Boltzmann equation in r2SCAN run on CaGa2O4 in P21/c finished: share of the lattice thermal conductivity that is tunnelling between modes at 300 K by the Boltzmann equation in r2SCAN = 31.52 %, ratio of the lattice thermal conductivity in r2SCAN at 300 K in the best direction to that in the worst = 1.16, lattice thermal conductivity in r2SCAN at 300 K in the worst direction = 2.11 W/(m K), mean width of the phonons, as a share of their frequency, in r2SCAN at 300 K = 2.7 %, mean lattice thermal conductivity at 300 K by the Boltzmann equation in r2SCAN = 2.26 W/(m K)
Boltzmann equation in r2SCAN run on Gd6WO12 in R-3 finished: share of the lattice thermal conductivity that is tunnelling between modes at 300 K by the Boltzmann equation in r2SCAN = 11.00 %, mean width of the phonons, as a share of their frequency, in r2SCAN at 300 K = 2.6 %
Boltzmann equation in r2SCAN run on aluminum germanide Al6Ge5 in R-3c finished: share of the lattice thermal conductivity that is tunnelling between modes at 300 K by the Boltzmann equation in r2SCAN = 4.00 %, ratio of the best direction's lattice thermal conductivity to the worst's at 300 K by the Boltzmann equation in r2SCAN = 1.13, lattice thermal conductivity in its worst direction at 300 K by the Boltzmann equation in r2SCAN = 6.21 W/(m K), mean width of the phonons, as a share of their frequency, in r2SCAN at 300 K = 1.9 %, mean lattice thermal conductivity at 300 K by the Boltzmann equation in r2SCAN = 6.48 W/(m K)
Boltzmann equation in r2SCAN run on In2CTe in I-42d finished: share of the lattice thermal conductivity that is tunnelling between modes at 300 K by the Boltzmann equation in r2SCAN = 1.29 %, ratio of the best direction's lattice thermal conductivity to the worst's at 300 K by the Boltzmann equation in r2SCAN = 1.04, lattice thermal conductivity in its worst direction at 300 K by the Boltzmann equation in r2SCAN = 7.24 W/(m K), mean width of the phonons, as a share of their frequency, in r2SCAN at 300 K = 0.6 %, mean lattice thermal conductivity in r2SCAN at 300 K = 7.44 W/(m K)
Boltzmann equation in r2SCAN+rVV10 run on MgHgSn2P4 in I-4 finished: share of the lattice thermal conductivity that is tunnelling between modes at 300 K by the Boltzmann equation in r2SCAN = 1.34 %, ratio of the lattice thermal conductivity in r2SCAN with dispersion forces at 300 K in the best direction to that in the worst = 1.25, lattice thermal conductivity in r2SCAN with dispersion forces at 300 K in the worst direction = 3.84 W/(m K), mean width of the phonons, as a share of their frequency, in r2SCAN with dispersion forces at 300 K = 0.9 %, mean lattice thermal conductivity at 300 K by the Boltzmann equation in r2SCAN = 4.48 W/(m K)
Boltzmann equation in r2SCAN run on stannite-type Cu2HgGeTe4 finished: share of the lattice thermal conductivity that is tunnelling between modes at 300 K by the Boltzmann equation in r2SCAN = 2.67 %, mean width of the phonons, as a share of their frequency, at 300 K by the Boltzmann equation in r2SCAN = 2.31 %
Boltzmann equation in r2SCAN run on monocalcium silicate-walstromite finished: share of the lattice thermal conductivity that is tunnelling between modes at 300 K by the Boltzmann equation in r2SCAN = 16.52 %, ratio of the lattice thermal conductivity in r2SCAN at 300 K in the best direction to that in the worst = 1.58, lattice thermal conductivity in r2SCAN at 300 K in the worst direction = 2.34 W/(m K), mean width of the phonons, as a share of their frequency, in r2SCAN at 300 K = 2.0 %, mean lattice thermal conductivity at 300 K by the Boltzmann equation in r2SCAN = 2.97 W/(m K); vs experiment: thermal conductivity 4.03 W/(m K) (wollastonite, polycrystal, 298 K, mineral aggregate, average over orientations)
Boltzmann equation in r2SCAN+rVV10 run on indium gallium antimonide InGa2Sb3 in Cc finished: share of the lattice thermal conductivity that is tunnelling between modes at 300 K by the Boltzmann equation in r2SCAN = 0.86 %, ratio of the best direction's lattice thermal conductivity to the worst's at 300 K by the Boltzmann equation in r2SCAN = 1.13, lattice thermal conductivity in its worst direction at 300 K by the Boltzmann equation in r2SCAN = 12.56 W/(m K), mean width of the phonons, as a share of their frequency, at 300 K by the Boltzmann equation in r2SCAN = 0.65 %, mean lattice thermal conductivity at 300 K by the Boltzmann equation in r2SCAN = 13.33 W/(m K)
Boltzmann equation in r2SCAN run on gadolinium silver telluride GdAgTe2 in P-42_1m finished: share of the lattice thermal conductivity that is tunnelling between modes at 300 K by the Boltzmann equation in r2SCAN = 15.77 %, mean width of the phonons, as a share of their frequency, in r2SCAN at 300 K = 6.0 %
Boltzmann equation in r2SCAN run on Lu2WO6 in P2/c finished: share of the lattice thermal conductivity that is tunnelling between modes at 300 K by the Boltzmann equation in r2SCAN = 9.65 %, ratio of the lattice thermal conductivity in r2SCAN at 300 K in the best direction to that in the worst = 1.3, lattice thermal conductivity in r2SCAN at 300 K in the worst direction = 4.38 W/(m K), mean width of the phonons, as a share of their frequency, in r2SCAN at 300 K = 2.0 %, mean lattice thermal conductivity at 300 K by the Boltzmann equation in r2SCAN = 5.10 W/(m K)
Boltzmann equation in r2SCAN run on sulvanite copper niobium sulfide in P-43m finished: share of the lattice thermal conductivity that is tunnelling between modes at 300 K by the Boltzmann equation in r2SCAN = 2.73 %, ratio of the best direction's lattice thermal conductivity to the worst's at 300 K by the Boltzmann equation in r2SCAN = 1.00, lattice thermal conductivity in its worst direction at 300 K by the Boltzmann equation in r2SCAN = 4.24 W/(m K), mean width of the phonons, as a share of their frequency, at 300 K by the Boltzmann equation in r2SCAN = 2.39 %, mean lattice thermal conductivity in r2SCAN at 300 K = 4.24 W/(m K); vs experiment: thermal conductivity 2.71 W/(m K) (polycrystal, 323 K, laser flash)
Boltzmann equation in r2SCAN run on ZnAlAsSe in R3m finished: share of the lattice thermal conductivity that is tunnelling between modes at 300 K by the Boltzmann equation in r2SCAN = 0.30 %, ratio of the best direction's lattice thermal conductivity to the worst's at 300 K by the Boltzmann equation in r2SCAN = 1.18, lattice thermal conductivity in its worst direction at 300 K by the Boltzmann equation in r2SCAN = 16.26 W/(m K), mean width of the phonons, as a share of their frequency, at 300 K by the Boltzmann equation in r2SCAN = 0.68 %, mean lattice thermal conductivity in r2SCAN at 300 K = 18.3 W/(m K)
Boltzmann equation in r2SCAN+rVV10 run on ordered GaAs0.75P0.25 in P-43m finished: share of the lattice thermal conductivity that is tunnelling between modes at 300 K by the Boltzmann equation in r2SCAN = 1.00 %, ratio of the best direction's lattice thermal conductivity to the worst's at 300 K by the Boltzmann equation in r2SCAN = 1.00, lattice thermal conductivity in its worst direction at 300 K by the Boltzmann equation in r2SCAN = 39.43 W/(m K), mean width of the phonons, as a share of their frequency, at 300 K by the Boltzmann equation in r2SCAN = 0.60 %, mean lattice thermal conductivity in r2SCAN with dispersion forces at 300 K = 39.43 W/(m K)
Boltzmann equation in r2SCAN+rVV10 run on KSn3As3 in Pnma finished: share of the lattice thermal conductivity that is tunnelling between modes at 300 K by the Boltzmann equation in r2SCAN = 5.86 %, ratio of the lattice thermal conductivity in r2SCAN with dispersion forces at 300 K in the best direction to that in the worst = 9.95, lattice thermal conductivity in r2SCAN with dispersion forces at 300 K in the worst direction = 0.33 W/(m K), mean width of the phonons, as a share of their frequency, in r2SCAN with dispersion forces at 300 K = 1.3 %, mean lattice thermal conductivity at 300 K by the Boltzmann equation in r2SCAN = 1.47 W/(m K)
Boltzmann equation in r2SCAN run on SrPo in Fm-3m finished: share of the lattice thermal conductivity that is tunnelling between modes at 300 K by the Boltzmann equation in r2SCAN = 0.58 %, ratio of the best direction's lattice thermal conductivity to the worst's at 300 K by the Boltzmann equation in r2SCAN = 1.00, lattice thermal conductivity in its worst direction at 300 K by the Boltzmann equation in r2SCAN = 6.28 W/(m K), mean width of the phonons, as a share of their frequency, at 300 K by the Boltzmann equation in r2SCAN = 1.25 %, mean lattice thermal conductivity at 300 K by the Boltzmann equation in r2SCAN = 6.28 W/(m K)
Boltzmann equation in r2SCAN run on scandium indium telluride ScInTe2 in R-3m finished: share of the lattice thermal conductivity that is tunnelling between modes at 300 K by the Boltzmann equation in r2SCAN = 10.17 %, mean width of the phonons, as a share of their frequency, at 300 K by the Boltzmann equation in r2SCAN = 5.45 %